Task: estimate the DFT-r2SCAN result for TaNbCN (No. 25).
Answer: computed band gap Eg 0.0 eV

Q: What does DSH give for In3ScO6 (No. 148) (lattice parameters set to Y3ScO6 values)?
A: The computed band gap Eg is 3.7 eV.

Task: estimate the HSE03+SOC result for HfCuAg3Zn (No. 160).
Answer: computed band gap Eg 0.0 eV

Task: estimate the DFT-HSE06 result for Sn2Si5C (No. 35).
Answer: computed band gap Eg 0.0 eV

Task: estimate the optB86b-vdW+U result for La3CoSn (No. 221).
Answer: computed band gap Eg 0.0 eV

Task: estimate the DD-r2SCANH result for wurtzstannite Cu2CdGeS4.
Answer: computed band gap Eg 1.8 eV
Measurements on Cu2CdGeS4 (Pmn21) find a band gap of 2.05 eV (orthorhombic).

Task: estimate the DFT-PBEsol result for Ba2Zn4BiP3 (No. 21).
Answer: computed band gap Eg 0.0 eV

Q: What does RS-DDH give for ScB3N4 (No. 6)?
A: The computed band gap Eg is 2.1 eV.

Q: What does DFT-HSE06 give for ThCdNAs (No. 166)?
A: The computed band gap Eg is 1.1 eV.

Task: estimate the LAK result for BaAgN2 (P4/mmm).
Answer: computed band gap Eg 0.0 eV

Task: estimate the DFT (LDA) result for GaSb3Se3Te3 (No. 6).
Answer: computed band gap Eg 0.0 eV

Task: estimate the DFT-HSE06 result for TiWCoCu (Pmmm) (+2% uniaxial strain along [001]).
Answer: computed band gap Eg 0.0 eV

Q: What does DFT-HSE06 give for BaSrZnWO6 (No. 216)?
A: The computed band gap Eg is 4.6 eV.
In experiments on BaSrZnWO6 (Fm-3m), the band gap is 3.5 eV (powder, 295 K, diffuse reflectance).

Task: estimate the DFT-HSE06 result for WFe3Si2 (No. 123).
Answer: computed band gap Eg 0.0 eV

Q: What does DFT-r2SCAN give for Ga3P2Bi (No. 156)?
A: The computed band gap Eg is 0.0 eV.

Task: estimate the HSE03 result for Cu2Te2S (No. 12) (+3% (001) biaxial strain).
Answer: computed band gap Eg 0.0 eV

Q: What does DFT-r2SCAN give for Al4PAs2Sb (No. 160) (uniaxially strained by +2% along [0001])?
A: The computed band gap Eg is 0.6 eV.

Q: What does HISS+SOC give for LaPtNiGa (No. 160)?
A: The computed band gap Eg is 0.0 eV.

Q: What does DFT-HSE06 give for CdHgTe2 (No. 160)?
A: The computed band gap Eg is 0.5 eV.

Q: What does DFT (LDA) give for BaMgS2 (Pmmn)?
A: The computed band gap Eg is 2.0 eV.

Task: estimate the DFT-HSE06 result for KC2N2Br (No. 12).
Answer: computed band gap Eg 6.7 eV

Task: estimate the rVV10 result for Al2Se5 (C2/m).
Answer: computed band gap Eg 1.1 eV

Q: What does DFT-PBEsol give for Ag2AuSn2 (No. 156) (lattice parameters set to Pd2AuSn2 values)?
A: The computed band gap Eg is 0.0 eV.

Task: estimate the r2SCANh result for Li2MgGeTe4 (No. 82) (+2% biaxial strain in (001), no Poisson relaxation).
Answer: computed band gap Eg 2.0 eV

Q: What does PBEsol0 give for Ba2H2AtCl (No. 99)?
A: The computed band gap Eg is 4.7 eV.

Task: estimate the HSEsol result for LiSe8 (No. 12).
Answer: computed band gap Eg 0.0 eV

Q: What does DFT-r2SCAN give for ZrNbAl (No. 139)?
A: The computed band gap Eg is 0.0 eV.

Task: estimate the DFT-HSE06 result for CdZnSeTe (No. 156) (-3% (0001) biaxial strain).
Answer: computed band gap Eg 0.9 eV

Q: What does DFT-HSE06 give for ZrRuSb (F-43m)?
A: The computed band gap Eg is 0.0 eV.

Q: What does GLLB-SC give for chalcopyrite MgSiN2 (uniaxial ε_[110] = +4.5%, ε⊥ = 0)?
A: The computed band gap Eg is 6.5 eV.
In experiments on unstrained MgSiN2 (wurtzite-type superstructure, orthorhombic, Pna21), the band gap is 5.6 eV (powder, X-ray absorption and emission spectroscopy).

Task: estimate the HISS result for Sc2H2ClBr3 (P3m1).
Answer: computed band gap Eg 4.2 eV

Q: What does DFT-HSE06 give for ZrTi3N4O2 (No. 38)?
A: The computed band gap Eg is 1.8 eV.